DFT results

HfPtAl (P63/mmc), on the lattice of TiPtAl; WC; density of states within about 0.2 eV of the Fermi level: 0.474 states/eV per atom
hexagonal hafnium gallium carbide (Hf$_2$GaC) (#194); GGA-PBEsol; density of states within about 0.2 eV of the Fermi level: 0.293 states/eV per atom; shear modulus (Hill average): 107.7 GPa; Young's modulus (Hill average): 260.6 GPa; elastic constant C11: 309.6 GPa; elastic constant C12: 78.51 GPa; elastic constant C13: 77.36 GPa
rhombohedral intermetallic Ti$_2$VMo$_2$ (#166); GGA-PBEsol; volume: 15.0 Å³ per atom
cubic intermetallic Mn$_2$CoGa (#216), ε$_{biax}$ = +3.6% in the (001) plane; DFT-LDA (remark: doubtful); calculated band gap: 0.00 eV [lab value: unstrained Mn2CoGa (F-43m): band gap = 0 eV (metallic, no gap)]
BaMg2AgZn (I4mm); r²SCAN; density of states within about 0.2 eV of the Fermi level: 0.685 states/eV per atom; Drude plasma energy (mean over directions): 4.959 eV; Drude plasma energy (in the basal plane): 5.118 eV; Drude plasma energy (along c): 4.624 eV; resistivity times mean free path, ρλ (mean over directions): 13.39 10⁻¹⁶ Ω m²; resistivity times mean free path, ρλ (in the basal plane): 12.35 10⁻¹⁶ Ω m²
rhombohedral Lu$_2$CCl$_2$ (#166), external pressure of 3 GPa; r²SCAN+D3(BJ); lowest optical phonon at the zone centre (negative if imaginary): 97.03 cm⁻¹
rhombohedral copper zirconium chloride (Cu$_2$ZrCl$_6$) (#148); rVV10; lowest optical phonon at the zone centre (negative if imaginary): 50.92 cm⁻¹
Ge (P-62m); HISS; calculated band gap: 0.00 eV